DFT results

Compound & Space group & System & experiment & Method & Remark & Result \\
\hline
MoAg2Co & Cmcm & on the lattice of MoIr2Co & - & DFT (PBEsol) & - & density of states within about 0.2 eV of the Fermi level 1.095 states/eV per atom \\
trigonal Sn3S4Te2 & P-3m1 & - & - & r²SCAN+rVV10 & - & theoretical band gap 0.00 eV \\
rhombohedral Al5Ga2P7 & R3m & -2% uniaxial strain parallel to [11-20] & - & hybrid DFT (HSE06) & - & lattice constant a 3.865 Å; lattice constant c 66.51 Å; density 2.883 g/cm³; mean distance to the nearest neighbour 2.352 Å; shortest distance from P to its first shell of neighbours 2.351 Å; longest distance from P to its first shell of neighbours 2.369 Å \\
Mg2CuAl & P63/mmc & - & - & SevenNet-l3i5 (machine-learned potential) & - & volume 17.5 Å³ per atom \\
stannite-type SnHgCu2Se4 & - & - & band gap = 0.17 eV (stannite, 300 K, direct) & hybrid DFT (HSE06) & - & theoretical smallest direct gap 0.309 eV \\
tetragonal ZnPd2Ni4Mo & P-4m2 & - & - & hybrid DFT (HSE06) & - & density of states within about 0.2 eV of the Fermi level 0.189 states/eV per atom \\
Zr2MoTe6 & C2/m & - & - & rev-vdW-DF2 & - & density 6.947 g/cm³; mean distance to the nearest neighbour 2.829 Å; lattice constant a 15.00 Å; lattice constant b 3.764 Å; lattice constant c 9.416 Å; β of the conventional cell 110.1 ° \\
trigonal Bi2Se3 & P31c & +2% (10-10) biaxial strain & unstrained Bi2Se3 (trigonal layered, R-3m): band gap = 0.2 eV (optical measurement) & TASK & - & theoretical band gap 1.74 eV \\
trigonal Al3Ga5Te3Se5 & P3m1 & - & - & r²SCAN+D3(BJ) & - & lattice constant a 3.875 Å; lattice constant c 33.04 Å; density 4.665 g/cm³; mean distance to the nearest neighbour 2.494 Å; shortest distance from Ga to its first shell of neighbours 2.414 Å; longest distance from Ga to its first shell of neighbours 2.611 Å \\
triclinic Ag6Au2Mn & P-1 & -1% uniaxial strain parallel to [100] & - & HISS & - & density of states within about 0.2 eV of the Fermi level 0.238 states/eV per atom; spin polarisation near the Fermi level -5.42 %; largest spin moment on one atom 4.618 μB \\
orthorhombic Ni3Pt2Pd3Fe8 & Amm2 & - & - & SevenNet-0 (machine-learned potential) & without LO-TO splitting & highest zone-center phonon 310 cm⁻¹ \\
monoclinic AlRu3Co4 & Cm & with the lattice vectors of Co4Cu3Al & - & DFT (PBEsol) & - & mean distance to the nearest neighbour 2.422 Å; mean distance from the Ru site to its 12 nearest neighbours 2.539 Å \\
monoclinic TaRbP2O8 & C2/m & +1.5% uniaxial strain parallel to [001] & - & PET-MAD-S 1.6 (machine-learned potential) & - & volume 16.0 Å³ per atom \\
triclinic CrZr2HfC4 & P1 & ordered, space group P1 & - & PBEsol+DMFT & - & largest lasting moment of a d shell in the paramagnet 1.680 μB; largest instantaneous moment of a d shell 2.446 μB \\
triclinic HgZn4SeTe4 & P1 & - & - & DFT (r2SCAN) & - & theoretical smallest direct gap 1.175 eV \\
orthorhombic CuCoRuTi & Pmmm & - & - & BLYP & - & magnetic moment 0.32 μB per atom \\